DFT results

DFT-LDA predicts that TaS2 [R-3m] (-2.4% biaxial strain in the (0001) plane, other dimensions held) has a DOS near EF (about ±0.2 eV) of 0.428 states/eV per atom, a Fermi velocity averaged over the Fermi surface of 5.964 10⁵ m/s, an elastic strain energy of 15.66 meV per atom and a direction-averaged in-plane stress σip (positive for tension) of -5.758 GPa.

DFT (PBEsol) predicts that MoTi₂Zn [P4/mmm] has a ρ0λ within the basal plane of 8.131 10⁻¹⁶ Ω m², a c-axis resistivity–mean free path product of 11.11 10⁻¹⁶ Ω m², a ν (Hill average) of 0.358, a longitudinal sound velocity vl (polycrystalline) of 5.404 km s⁻¹, a speed of sound (shear waves, polycrystal) of 2.539 km s⁻¹ and a θD from elastic constants of 343.1 K.

r2SCAN meta-GGA predicts that CrMgO₂ [P4/mmm] (remark: not the ground state) has a DOS near EF (about ±0.2 eV) of 0.208 states/eV per atom, a Fermi velocity averaged over the Fermi surface of 4.676 10⁵ m/s, a spin polarization near the Fermi level of 91.42 % and a maximum spin magnetic moment on a single atom of 3.442 μ_B.

HSE06 hybrid DFT predicts that NaTbO2 [I41/amd] (-0.5% biaxial strain in the (001) plane) has a magnetic moment per atom of 1.50 μB per atom.

MACE-MPA-0 (machine-learned potential) predicts that RbSrTlCl6 [P312] has a bulk modulus B0 of 9 GPa.

HSE06 hybrid DFT gives Nb4SnC2P [P-6m2] a DOS near EF (about ±0.2 eV) of 0.348 states/eV per atom.

TM gives NbTa₂AsP₂ [Amm2] a volume per atom of 16.1 Å^3/atom.

DFT (PBEsol) predicts that Tl2HfZrS4Cl2 [Pm] has a volume per atom of 25.6 Å^3/atom.

HSE06 hybrid DFT predicts that zinc-blende SiGe (sheared by +1.2% between the [001] and [110] axes) has a theoretical bandgap of 1.11 eV. Measurements on Si0.5Ge0.5 (alloy, amorphous) find an optical gap of 1.43 eV (film, hydrogenated a-Si,Ge:H, about 50 at.% Ge, magnetron sputtered, Tauc plot).

HSE06 hybrid DFT predicts that AlCuBe₂Te₄ [I4̄2m] (at 3 GPa) has a theoretical bandgap of 2.27 eV.

r²SCAN+D3(BJ) gives 1T-HfS2 [P-3m1] (+0.75% uniaxial strain along [11-20]) a mean strain normal to the load axis of -0.135 %.

r2SCAN meta-GGA predicts that scheelite-type calcium molybdate [I4₁/a] (-1% (001) biaxial strain) has a theoretical lowest direct band-gap energy E_dir of 3.807 eV. Measurements on unstrained CaMoO4 (I41/a) find a band gap of 3.87 eV (powder, optical band gap).